Simulation summary

CaCO3 (calcium carbonate) [P-1, no. 2] by a hybrid's calculation of manganese's light (HSE06 ΔSCF on r²SCAN+U's structure, scaled to measurement) → Mn²⁺ photoluminescence (PL) energy 2.061 eV